First-principles data

Zr2Cr2CN3 [Imm2, #44], spin polarization neglected
functional: TM
mean density of states in a window of roughly ±0.4 eV centred on EF: 0.558 states/eV per atom

Pb3MgHg2Te6 [Cmmm, #65], at a pressure of 8 GPa
functional: DFT (PBEsol)
mean density of states in a window of roughly ±0.4 eV centred on EF: 0.264 states/eV per atom

TiTa2Mo [Pm-3m]
functional: rMS-RPBEl
mean density of states in a window of roughly ±0.4 eV centred on EF: 1.344 states/eV per atom

In7Sn5 [Pmm2, #25]
functional: r2SCAN meta-GGA
remark: doubtful
mean density of states in a window of roughly ±0.4 eV centred on EF: 0.427 states/eV per atom

Ba2AgAuIn [Imm2, #44]
functional: r2SCAN meta-GGA
mean density of states in a window of roughly ±0.4 eV centred on EF: 0.577 states/eV per atom
total energy with respect to the Pmmm-ordered phase: -2.711 meV per atom

LiNbIrAl [P-42m]
functional: DFT-LDA
mean density of states in a window of roughly ±0.4 eV centred on EF: 0.262 states/eV per atom

MnPd4Pt [C2/m], +3% biaxial strain in the (001) plane
functional: HSE06 hybrid DFT
mean density of states in a window of roughly ±0.4 eV centred on EF: 0.571 states/eV per atom
near-EF spin polarization: -34.39 %
maximum local spin moment: 4.502 μ_B

FeNi9Cu2 [P4/mmm, #123], uniaxially strained by +2.4% along [001], zero transverse strain
functional: DFT (PBEsol)
mean density of states in a window of roughly ±0.4 eV centred on EF: 1.210 states/eV per atom
near-EF spin polarization: -50.54 %
maximum local spin moment: 2.751 μ_B
elastic strain energy: 5.213 meV per atom
stress along the uniaxial loading direction (positive for tension): 6.471 GPa

TiAl2 [I41/amd], -0.75% biaxial strain in the (001) plane
functional: LAK
mean density of states in a window of roughly ±0.4 eV centred on EF: 0.399 states/eV per atom

KPb3 [R-3m, #166]
functional: DFT (PBEsol)
remark: doubtful
mean density of states in a window of roughly ±0.4 eV centred on EF: 0.508 states/eV per atom

AlB2-type manganese diboride
functional: OFR2
mean density of states in a window of roughly ±0.4 eV centred on EF: 0.209 states/eV per atom
maximum local spin moment: 2.650 μ_B
measured: ordered moment 2.6 μB (powder, for Mn, neutron diffraction)

Tl2BiO5 [C2/c, #15], [100] axis strained uniaxially by -2.25%
functional: TM
mean density of states in a window of roughly ±0.4 eV centred on EF: 0.198 states/eV per atom

Ge3Sc2Se3Te3 [R3m, #160], at a pressure of 1 GPa
functional: DFT-LDA
mean density of states in a window of roughly ±0.4 eV centred on EF: 0.238 states/eV per atom

ordered Ge0.25Sn0.75S1.75Te0.25 [P3m1, #156]
functional: r2SCAN+rVV10
mean density of states in a window of roughly ±0.4 eV centred on EF: 0.161 states/eV per atom

MnLi4Au [Cmmm, #65]
functional: r2SCAN meta-GGA
remark: not the ground state
mean density of states in a window of roughly ±0.4 eV centred on EF: 0.455 states/eV per atom
maximum local spin moment: 4.420 μ_B

Ba6Re2N6O [R-3, #148]
functional: DFT-LDA
mean density of states in a window of roughly ±0.4 eV centred on EF: 0.558 states/eV per atom
maximum local spin moment: 0.000 μ_B

InAlWS6 [P-31c, #163]
functional: mBEEF
mean density of states in a window of roughly ±0.4 eV centred on EF: 0.214 states/eV per atom

CaAuGa [Pnma, #62], shear strain of +5.4% between the [001] and [100] directions
functional: DFT (PBEsol)
mean density of states in a window of roughly ±0.4 eV centred on EF: 0.479 states/eV per atom
elastic strain energy: 4.048 meV per atom
shear stress: 1.141 GPa

SrCuO6I [P-31c], -3% biaxial strain in the (0001) plane
functional: MN12-L
remark: doubtful: the average over energy may be far from the value at the Fermi level itself, and can even change the other way
mean density of states in a window of roughly ±0.4 eV centred on EF: 0.541 states/eV per atom

TaVO4 [Pmn2_1, #31], fixed TaNbO4 cell
functional: SCAN
mean density of states in a window of roughly ±0.4 eV centred on EF: 0.256 states/eV per atom
near-EF spin polarization: 75.85 %
maximum local spin moment: 1.934 μ_B

ordered In0.5Al3.5NAs3 [Pmm2, #25]
functional: DFT (PBEsol)
mean density of states in a window of roughly ±0.4 eV centred on EF: 0.155 states/eV per atom

bismuth iridate (Bi2Ir2O7) [Fd-3m, #227], (111)-plane biaxial strain: +1.5%
functional: r2SCAN meta-GGA
mean density of states in a window of roughly ±0.4 eV centred on EF: 0.342 states/eV per atom
elastic strain energy: 5.541 meV per atom
average of the two in-plane principal stresses (tension taken as positive): 4.924 GPa

ordered Sr2InZn3Sn1.5Ge2.5 [Fmm2, #42]
functional: DFT (PBEsol)
remark: doubtful
mean density of states in a window of roughly ±0.4 eV centred on EF: 0.217 states/eV per atom

CoPd2 [Immm], spins 90° spiral
functional: DFT-LDA
mean density of states in a window of roughly ±0.4 eV centred on EF: 1.280 states/eV per atom
maximum local spin moment: 2.024 μ_B

Fe5Ni6Ga [C2/m]
functional: HSE12s
mean density of states in a window of roughly ±0.4 eV centred on EF: 0.275 states/eV per atom
near-EF spin polarization: -24.76 %
maximum local spin moment: 3.523 μ_B

Ta3W6Mo2 [C2/m]
functional: HSEsol
mean density of states in a window of roughly ±0.4 eV centred on EF: 0.356 states/eV per atom

Ta6W5Nb [Immm, #71], (001)-plane biaxial strain: -1.5%
functional: DFT (PBEsol)
mean density of states in a window of roughly ±0.4 eV centred on EF: 0.813 states/eV per atom
average of the two in-plane principal stresses (tension taken as positive): -5.263 GPa

La2IrIn8 [P4/mmm, #123], uniaxially strained by +2% along [110], zero transverse strain
functional: DFT (PBEsol)
mean density of states in a window of roughly ±0.4 eV centred on EF: 0.415 states/eV per atom
elastic strain energy: 3.424 meV per atom
stress along the uniaxial loading direction (positive for tension): 2.183 GPa

MoMnAs [P-43m, #215], [110] axis strained uniaxially by +1.5%
functional: DFT (PBEsol)
mean density of states in a window of roughly ±0.4 eV centred on EF: 0.475 states/eV per atom
elastic strain energy: 2.005 meV per atom
stress along the uniaxial loading direction (positive for tension): 2.864 GPa

Re2Ti2S3Te5 [P3m1]
functional: optB88-vdW
mean density of states in a window of roughly ±0.4 eV centred on EF: 0.722 states/eV per atom

SnGe6S2Se5 [C2/m, #12]
functional: DFT (PBEsol)
mean density of states in a window of roughly ±0.4 eV centred on EF: 0.069 states/eV per atom

TaWMo2S8 [Cm, #8], (100)-plane biaxial strain: -3.6%
functional: r2SCAN+D3(BJ)
mean density of states in a window of roughly ±0.4 eV centred on EF: 0.281 states/eV per atom
elastic strain energy: 45.67 meV per atom
average of the two in-plane principal stresses (tension taken as positive): -11.71 GPa